## Mg4BeSi10O25 [Ccc2]
DFT (r2SCAN) results
E_form: -3.00 eV/atom

## orthorhombic Bi3 Li4 [Immm, #71]
vdW-DF3-opt2 results
volume: 22.5 Å³ per atom

## orthorhombic Al1 Ga1 P2 [Pna2_1, #33]
the Wannier-Mott model (on r²SCAN's masses and permittivity) results
remark: by the Wannier-Mott model
theoretical binding energy of the exciton associated with the optical gap: 0.03 eV

## orthorhombic Nb1 O4 V1 [P2_12_12, #18]
r²SCANh results
E_form: -2.87 eV/atom

## orthorhombic Bi2 Cs4 Pb1 Te2 Zn1 [Pccm, #49]
hybrid DFT (HSE06) results
volume: 48.0 Å³ per atom

## monoclinic Co1 Li1 O4 Si1 [C2, #5]
r²SCAN+U results
maximum local magnetic moment: 2.92 μ_B
Js: 0.00 T

## orthorhombic Al1 Nb6 Ta1 [Pmm2, #25], (012)-oriented surface
DFT (r2SCAN) results
specific surface energy: 2.37 J/m^2

## tetragonal Au1 H3 K1 [P4/mbm, #127]
DFT (r2SCAN) results
optical dielectric constant calculated with r2SCAN: 6.61

## lithium niobite (LiNbO2)
hybrid DFT (HSE06) results
net magnetic moment μ: 0.00 μB per atom

## cubic carbon tetrafluoride (CF4) [I-43m, #217]
BSE on r²SCAN results
fluorine K-edge XANES linear dichroic signal: 0.00 Mb
energy of the first F K-edge peak below the conduction band minimum (BSE): 5.5 eV

## CaO2 [C2/c], (10-1) surface
DFT (r2SCAN) results
ionization potential (IP): 5.02 eV

## tetragonal pentaniobium trisilicide (Nb5Si3) [I4/mcm, #140]
DFT (r2SCAN) results
transport spin polarisation Pt (negative for minority spin): 0.00 %
minimum plasma frequency over all directions: 2.84 eV
highest Drude plasma frequency along any direction: 3.06 eV
ρλ product: 20.3 10⁻¹⁶ Ω m²
ρ × λ (best axis): 19.1 10⁻¹⁶ Ω m²
ρ0λ along the worst transport axis: 23.4 10⁻¹⁶ Ω m²

## tetragonal Bi1 Pt2 S1 [P4/nmm, #129], (001)-oriented surface
DFT (r2SCAN) results
remark: perhaps lowered by a distortion
specific surface energy: 0.24 J/m^2

## monoclinic O6 Ti1 V2 [C2/m, #12]
HSE06, on the structure from r²SCAN+U results
high-frequency dielectric constant ε∞: 5.34

## tetragonal O6 Rh2 V1 [P4_2/mnm, #136]
DFT (r2SCAN) results
shear modulus: 97 GPa
Young's modulus (Y): 260 GPa

## V3SbO10 [P4/n], (100) surface
r²SCAN+rVV10 results
specific surface energy: 0.71 J/m^2

## rhombohedral Au6 Ge3 P12 Si6 Sn1 [R3m, #160]
hybrid DFT (HSE06) results
theoretical energy band gap: 0.50 eV

## monoclinic O8 Sn1 W2 [P2/c, #13], (010)-oriented surface
DFT (r2SCAN) results
specific surface energy: 0.41 J/m^2

## triclinic Al3 As4 Cu1 Se1 Si1 [P1, #1], temperature: 300
Boltzmann equation in PET-MAD, on a structure that the potential relaxed and DFT didn't results
direction-averaged lattice thermal conductivity at room temperature from the phonon BTE with a machine-learning interatomic potential: 12.17 W/m-K
lattice thermal conductivity along the most conductive direction at room temperature from the Boltzmann transport equation with a machine-learned potential: 12.90 W/m-K
lattice contribution to the thermal conductivity at room temperature, minimized over direction (Boltzmann equation, ML interatomic potential): 11.66 W/m-K
MLIP-based Boltzmann-transport lattice thermal conductivity anisotropy (highest/lowest direction) at room temperature: 1.11
mean phonon thermal conductivity κph at room temperature for isotopically pure material (Boltzmann transport, machine-learned force field): 12.28 W/m-K
mode-averaged relative phonon linewidth ⟨Γ/ω⟩ (MLFF + BTE, 300 K): 0.87 %

## monoclinic Cu2 Mg1 O4 [P2/m, #10], temperature: 300
r²SCAN+U results
lattice thermal conductivity along the c axis at room temperature (BTE, r2SCAN+U): 10.10 W/m-K

## MgSi2C2 [R-3m]
DFT (r2SCAN) results
net magnetic moment μ: 0.00 μB per atom

## CsTe2O6 [R-3m]
DFT (r2SCAN) results
E_form: -1.32 eV/atom

## Zr2O3 [P-4m2]
DFT (r2SCAN) results
volume: 11.3 Å³ per atom

## triclinic La1 Nb1 Ni1 O6 Pb1 [P-1, #2]
a learned potential, harmonic, on a structure that the potential relaxed and DFT didn't results
MLIP-predicted lowest ω_opt(Γ) (< 0 if imaginary): 16 cm^-1
MLIP highest zone-center phonon frequency without the non-analytical correction: 771 cm^-1
MLIP-predicted frequency of the softest cell-doubling mode (negative for an unstable mode): 22 cm^-1
MLIP minimum phonon frequency ω_min (negative if imaginary, otherwise 0): 0 cm^-1
upper limit of the phonon spectrum predicted by an ML potential: 774 cm^-1
average vibrational frequency calculated with a machine-learned force field: 302 cm^-1

## rhombohedral Bi2 Te4 V1 [R-3m, #166]
r²SCAN+rVV10 results
shear modulus: 20 GPa
Young's modulus (Y): 51 GPa

## rhombohedral Cr19 Nd1 O48 [R3, #146]
r²SCAN+U results
MFP above which phonons contribute half of κL at room temperature from the Boltzmann transport equation with r²SCAN+U: 1.0 nm
relative weight of four-phonon processes in the scattering of heat-conducting phonons at room temperature (r2SCAN+U Boltzmann transport): 31.0 %

## triclinic yttrium tungstate (Y2W3O12) [P-1, #2]
DFT (r2SCAN) results
E_form: -2.85 eV/atom
measured: Y2W3O12 (Pbcn): formation enthalpy -4740 kJ/mol

## monoclinic Nb1 O4 Ti1 [C2/c, #15]
r²SCAN+U results
remark: the magnetic order is undecided
net magnetic moment μ: 0.17 μB per atom

## monoclinic S2 Sb1 [C2/m, #12]
r²SCAN+rVV10 results
density: 4.30 g/cm^3
energy above the convex hull of competing phases: 7 meV per atom
E_coh per atom: 3.24 eV/atom

## SrBiO3 [P21/c]
a photodiode's simulation (drift-diffusion, with HSE06's gap and AMSET on r²SCAN's bands) results
remark: for evenly absorbed light, since the calculation absorbs none
photodiode 3 dB bandwidth: 4.83 GHz
saturation photocurrent density: 2155.5 A/cm²

## scheelite-type hafnium silicate [I4_1/a, #88]
DFT (r2SCAN) results
ω_max(Γ) without LO-TO splitting: 900 cm^-1
fraction of the full-spectrum IR intensity in the strongest line between 770 and 1250 cm⁻¹: 41 %
IR intensity of the strongest mode between 770 and 1250 cm⁻¹: 2390 km/mol per formula unit
total IR intensity per unit volume between 770 and 1250 cm⁻¹: 49.06 km/mol per Å³
frequency of the most intense IR-active phonon from 770 to 1250 cm⁻¹: 852 cm^-1
measured: HfSiO4 (I41/amd): highest zone-centre phonon 1022 cm⁻¹ (powder, Raman spectroscopy)

## Ca2Y3Te4Cl2 [P-3m1]
r²SCAN+rVV10 results
net magnetic moment μ: 0.00 μB per atom